First-principles data

[PBEsol+D3(BJ)] cubic BaCl2 in Fm-3m, No. 225, (110) face, 10.3 Å thick: surface energy = 0.48 J m⁻²
[r²SCAN] GeSi3O8 in Cmmm, neutral Ge-on-Si antisite (site 2 of 2), 24-atom cell, from the pure elements (remark: doubtful: it includes the strain energy of another functional's geometry): defect formation energy = 3.12 eV
[PBE0@PBE] monoclinic AlIn2P2As in Cm, No. 8, (010) face, 10.3 Å thick: ionization energy = 5.99 eV
[LDA] trigonal ordered Ge0.375Si0.625 in P3m1, No. 156, neutral Si vacancy defect (v_Si) (site 5 of 5), 32-atom cell, Si-rich growth conditions: defect formation energy = 2.56 eV
[PBE] InSb, (110) thin film, ~11 Å thick: EA = 3.86 eV
[revPBE] orthorhombic CoYC2 in Amm2, No. 38: density of states within about 0.2 eV of the Fermi energy = 0.404 states/eV per atom, Fermi velocity averaged over the Fermi surface = 2.289 10⁵ m/s
[r²SCAN] tetragonal Al2CuCo in P4/mmm, No. 123, (110) face, 8.2 Å thick (remark: doubtful: it includes the strain energy of another functional's geometry): surface energy = 1.77 J m⁻²
[PBE] alpha-Ta2C, (10-10) face, 8.0 Å thick: density of states within about 0.2 eV of the Fermi energy = 0.829 states/eV per atom
[PET-OMat-S (machine-learned potential)] L12 Sn3La, As atom occupying a Sn lattice site (As_Sn), 1 of 24 replaced: substitution energy E_sub = -0.02 eV
[HSEsol] Hf2SiGeO8 in Immm: computed bandgap energy = 3.06 eV
[PBE] C16 FeZr2, (101) face, 10.4 Å thick (remark: doubtful: it includes the strain energy of another functional's geometry): surface energy = 1.81 J m⁻²
[PBEsol] trigonal AlYScN3 in P3m1, No. 156, (11-20) face, 6.3 Å thick: computed bandgap energy = 1.30 eV
[LDA] LiFeSSe in P3m1, (11-20) surface, 7.0 Å film (remark: doubtful): electron work function = 4.91 eV
[revPBE] TlBiTe2 in R-3m, (11-20) surface, 11.2 Å film (remark: doubtful): electron work function = 4.09 eV
[PBE] cubic PbSn3Se4 in Pm-3m, No. 221, neutral Pb-on-Se antisite (Pb_Se) (next to 6 Sn), pure-element reservoirs, 32-atom supercell (remark: doubtful: it includes the strain energy of another functional's geometry): defect formation energy = 2.17 eV
[r2SCAN+D3(BJ)-ATM] orthorhombic HfSiO4 in Cmmm, No. 65, (010) face, 6.5 Å thick: surface energy = 1.30 J m⁻²
[PW91] L10 AgAu in P4/mmm, No. 123, (101) face, 12.0 Å thick: density of states within about 0.2 eV of the Fermi energy = 0.291 states/eV per atom
[r²SCAN] monoclinic ordered In0.5Ga0.25Al0.25N in Cm, No. 8: volume = 13.2 Å³/atom
[PBE+D3(BJ)] cubic Au in Im-3m, No. 229, (111) face, 12.4 Å thick (remark: doubtful: it includes the strain energy of another functional's geometry): surface energy = 1.51 J m⁻² [experimental value: Au (Fm-3m): mean surface energy 1.41 J/m² (near melting point)]
[PBEsol] CaPd2Si2 in Fmmm: computed bandgap energy = 0.00 eV
[PBE+D3(BJ)] BiSbSe3 in R3m, sheet, 1 layer (remark: doubtful): EA = 4.94 eV
[LDA] hexagonal ordered Hf0.5Zr0.5N in P-6m2, No. 187, (11-20) face, 9.4 Å thick: density of states within about 0.2 eV of the Fermi energy = 0.503 states/eV per atom
[PET-OMat-S (machine-learned potential)] rocksalt RbH: volume = 27.7 Å³/atom [experimental value: volume 27.35 Å³/atom (298 K, diffraction)]
[PBEsol] orthorhombic ordered Hf0.5Ti0.5O2 in P2_12_12, No. 18, (010) face, 7.6 Å thick: average distance from each atom to its closest neighbor = 1.907 Å, film thickness t from the outermost nuclear positions = 6.651 Å, shortest nearest-neighbor distance = 1.802 Å